Calculations on Cu2S (I41/amd) (+0.75% biaxial strain in the (001) plane) with DFT-PBEsol yield a volume of 14.9 Å³ per atom. As measured, unstrained Cu2S (P43212) has a volume of 15.02 Å³/atom (diffraction).

With DFT-PBEsol, we obtain for MgPb3Se2Te2 (P3m1) a volume of 37.5 Å³ per atom.

With PET-OMat-S+D3(BJ) (machine-learned potential), we obtain for tetragonal BiOCl (at 8 GPa) a volume of 16.9 Å³ per atom. When BiOCl (P4/nmm) at ambient pressure is measured, the volume is 18.49 Å³/atom (293 K, diffraction).

Calculations on RuCo3Si8 (C2/m) (at 1.5 GPa) with MACE-MPA-0 (machine-learned potential) yield a volume of 13.4 Å³ per atom.

Calculations on TaW3S7Se (P3m1) (+3% biaxial strain in the (0001) plane) with PBE+D3(BJ) yield a volume of 19.0 Å³ per atom.

Calculations on Ti2AlRuO6 (R3) with DFT-PBE yield a volume of 10.2 Å³ per atom.

With DFT-r2SCAN, we obtain for Zr2Mo5CrN8 (P2/m) (at 9 GPa) a volume of 10.0 Å³ per atom.

Calculations on AlB2-type YB2 (P6/mmm) (+2.4% biaxial strain in the (0001) plane) with PET-OMat-S (machine-learned potential) yield a volume of 12.5 Å³ per atom. Experimentally, unstrained YB2 (P6/mmm) has a volume of 11.98 Å³/atom (diffraction).

Calculations on h-BN (P63/mmc) (+3% uniaxial strain along [1-100]) with rev-vdW-DF2 yield a volume of 9.2 Å³ per atom. Experiment gives unstrained BN (P63/mmc) a volume of 9.04 Å³/atom (diffraction).

Calculations on Y2ScInN4 (R3m) (-1.2% biaxial strain in the (11-20) plane) with DFT-PBEsol yield a volume of 12.9 Å³ per atom.

Calculations on AlInN2 (Pm) (Pm order with 56% unlike pairs) with PET-OMAD-S (machine-learned potential) (remark: doubtful: the cells may differ in a second way, such as a distortion that only some of them made, so their differences needn't come from the stated change) yield a volume of 11.1 Å³ per atom.

Calculations on TlSe-type TlInS2 with PET-OMAD-S (machine-learned potential) yield a volume of 24.8 Å³ per atom. As measured, TlInS2 (P63/mmc) has a volume of 23.63 Å³/atom (diffraction).

Calculations on TiSiO4 (Cmmm) (-1% biaxial strain in the (001) plane) with DFT-PBE yield a volume of 9.2 Å³ per atom.

With DFT-r2SCAN, we obtain for ZrTaNb2N4 (P-6m2) (-3% uniaxial strain along [0001]) a volume of 10.8 Å³ per atom.

Calculations on face-centered cubic Ag with DFT-PBE yield a volume of 17.8 Å³ per atom. Experiment gives it a volume of 17.06 Å³/atom (diffraction).

Calculations on Mg3CdO4 (Cm) with DFT-PBEsol yield a volume of 12.2 Å³ per atom.

Calculations on Sr2HfTiO6 (Amm2) (-4.5% uniaxial strain along [010]) with MACE-MPA-0 (machine-learned potential) yield a volume of 13.1 Å³ per atom.

Calculations on LiAgN2O4 (Cm) with PBE+D3(BJ) yield a volume of 12.0 Å³ per atom.

Calculations on CuInI4 (P-3m1) (-2.4% biaxial strain in the (0001) plane) with PBE+D3(BJ) yield a volume of 30.7 Å³ per atom.

Calculations on RbLaAsCl (R3m) (-0.5% biaxial strain in the (0001) plane) with PBE+D3(BJ) yield a volume of 33.3 Å³ per atom.

Calculations on Nb4Co7Ge6 (Im-3m) with DFT-PBEsol yield a volume of 13.2 Å³ per atom.

Calculations on GeSb2S4 (R3m) with rVV10 yield a volume of 24.3 Å³ per atom.

Calculations on ZrPtSe4 (P2/m) (at 2 GPa) with GFN1-xTB (tight binding) (remark: doubtful: it relaxed to a cell whose proportions differ from the given one's by over 8%) yield a volume of 20.7 Å³ per atom.

With PET-OMat-S (machine-learned potential), we obtain for ZrSnSe4 (Cmmm) a volume of 27.8 Å³ per atom.